Calculated properties

PBE predicts that L10 iron palladium (space group #123) has a density of states within about 0.2 eV of the Fermi energy of 0.688 states/eV per atom, a DOS spin polarization near EF of -58.95 %, a maximum spin magnetic moment on a single atom of 2.933 μB and an energy relative to the CuPt-type phase of -73.89 meV atom⁻¹. Experiment gives it an ordered moment of 3.01 μB (for Fe, extrapolated from room temperature to 0 K, by neutron diffraction).
rigid-ion Morse (force field) gives ordered Sn0.5Ge0.5O2 (space group #65) (under uniaxial strain of -3% in the [001] direction) a strain energy of 11.87 meV atom⁻¹ and a uniaxial stress σ (positive in tension) of -12.13 GPa.
RPBE+D3 predicts that silicon carbide (space group #187) (remark: doubtful: it includes the strain energy of another functional's geometry) has a ΔE relative to P3m1 of 1292 meV atom⁻¹.
PBE+D3(BJ) predicts that Mo3ReS8 (space group #6) (biaxially strained by +1.6% in the (001) plane) has a density of states within about 0.4 eV of the Fermi energy of 0.265 states/eV per atom, a strain energy of 5.741 meV atom⁻¹ and an average in-plane stress (tensile positive) of 3.266 GPa.
PBEsol predicts that InYAl2N4 (space group #6) has a hole conductivity effective mass (directional harmonic mean) of 1.336 m₀.
PBEsol predicts that Ba4ScSbTa2O12 (space group #123) (under uniaxial strain of -1% in the [110] direction) has a volume per atom of 14.2 Å3/atom.
WC gives ordered Na0.5Li0.5IrO2 (space group #10) (biaxially strained by +2.4% in the (010) plane) a CBM effective mass of 1.00 m₀.
PBEsol predicts that Ba2ScTaO6 (space group #123) has a calculated E_gap of 1.12 eV. When Ba2ScTaO6 (Fm-3m) is measured, the band gap is 4.66 eV (powder, diffuse reflectance).